DFT results

With PBE, we obtain for Pb3Sn (P-4m2, no. 115) a ΔEf of 0.21 eV/atom.
Calculations on Pt2Se3Te (P3m1, no. 156) ((0001)-plane biaxial strain: -0.8%) with rev-vdW-DF2 yield a calculated bandgap of 0.00 eV.
Calculations on Ba2CuTeO6 (I4/mmm, no. 139) with PBEsol yield a cell length a of 5.658 angstrom, a cell parameter along the c axis of 8.320 angstrom, a crystal density of 7.004 g/cm³, an average nearest-neighbor distance of 2.133 angstrom, a shortest O–neighbor distance in the first coordination shell of 1.932 angstrom and a maximum distance from O to its first-shell neighbors of 2.044 angstrom.
Calculations on MgTe2 (P63/mmc) with r2SCAN yield a D(E) averaged from about 0.2 eV below to about 0.2 eV above EF of 0.143 states/eV per atom.
Calculations on Co2InBi (P2_1, no. 4) (external pressure of 4 GPa) with PBE yield a cell length a of 5.067 angstrom, a lattice parameter b of 5.059 angstrom, a cell parameter along the c axis of 5.119 angstrom, a crystal density of 11.19 g/cm³ and an average nearest-neighbor distance of 2.598 angstrom.
With PBEsol, we obtain for ScInAl2O6 (P-3m1) (remark: without LO-TO splitting) a highest-frequency Γ mode without LO–TO splitting of 773 cm-1.
With MACE-MPA-0 (machine-learned potential), we obtain for Pb2HfSnO6 (P4mm) (remark: without LO-TO splitting) a highest-frequency Γ mode without LO–TO splitting of 710 cm-1.
Calculations on Rb4HgP2 (R-3m, no. 166) with r2SCAN yield a conduction-band effective mass of 0.31 mₑ.
As measured, LaMnSi2 (Cmcm) has a saturation moment per atom of 0.45 μB (powder, 4.2 K, magnetisation extrapolated to infinite field). Calculations on LaMnSi2 (Cmcm, no. 63) with PBEsol yield a total magnetic moment per atom of 0.46 μB/atom.
In experiments on BiOCl (tetragonal, P4/nmm) at ambient pressure, the band gap is 3.2 eV. With GW (G0W0@PBE), we obtain for tetragonal bismuth oxychloride (external pressure of 4 GPa) a calculated bandgap of 3.63 eV.
In the lab, LaTaO4 (Cmc21) shows a volume of 13.63 Å³/atom (diffraction). Calculations on lanthanum tantalate (LaTaO4) (P-4m2, no. 115) with LDA yield an atomic volume of 12.0 Å³/atom.
Calculations on Hf2SnGeO8 (Immm, no. 71) (external pressure of 7.5 GPa) with MACE-MPA-0 (machine-learned potential) yield a wavenumber of the lowest-lying optical phonon at the Brillouin zone centre (negative if imaginary) of 46.44 cm-1.
Calculations on WSiC2 (Pm, no. 6) with PBE yield a D(E) averaged from about 0.4 eV below to about 0.4 eV above EF of 0.338 states/eV per atom.
With PBE, we obtain for TiSi (Cmmm) (+1.6% biaxial strain in the (010) plane) a wavenumber of the lowest-lying optical phonon at the Brillouin zone centre (negative if imaginary) of 149.9 cm-1.
With PBE, we obtain for ZnAl6SiN8 (Pm, no. 6) ((010)-plane biaxial strain: +1.5%) a calculated bandgap of 3.26 eV.
With PBE, we obtain for Sc3GaC (Pm-3m) (remark: doubtful) a D(E) averaged from about 0.2 eV below to about 0.2 eV above EF of 0.158 states/eV per atom.
Calculations on Cd2SbBr (P3m1, no. 156) (external pressure of 2 GPa) with PBE+D3(BJ) yield a volumetric change of -5.258 %.
Calculations on a sheet of BiInS3 (using the BiInSe3 cell parameters) with PBE+D3(BJ) (remark: doubtful) yield an ionization potential (IP) of 6.36 eV.
With r2SCAN, we obtain for Ta3VO10 (Pm, no. 6) (external pressure of 10 GPa) a conduction-band effective mass of 2.15 mₑ.
With PBE, we obtain for RbMg4ScAs4 (P2/m) a calculated bandgap of 0.43 eV.
Calculations on Fe2CoNi2 (I4mm, no. 107) with rSCAN yield a D(E) averaged from about 0.2 eV below to about 0.2 eV above EF of 0.695 states/eV per atom, a spin polarization near EF of -63.84 % and a maximum site-projected spin moment of 2.854 μB.
Calculations on Si2GeSn (P-4m2, no. 115) with LDA yield a wavenumber of the lowest-lying optical phonon at the Brillouin zone centre (negative if imaginary) of 69.46 cm-1.
In the lab, CuRh2O4 (I41/amd) shows an ordered moment of 0.56 μB (for Cu, reduced by quantum fluctuations, at 4 K, by neutron diffraction, on a powder). Calculations on CuRh2O4 (Fd-3m, no. 227) with PBEsol yield a maximum site-projected spin moment of 0.227 μB.
In experiments on MgGeN2 (Pna21), the band gap is 4.28 eV (film, optical transmittance). With PBE+D3(BJ), we obtain for magnesium germanium nitride (MgGeN2) (P3m1, no. 156) ((0001)-plane biaxial strain: -2.25%) a calculated bandgap of 0.42 eV.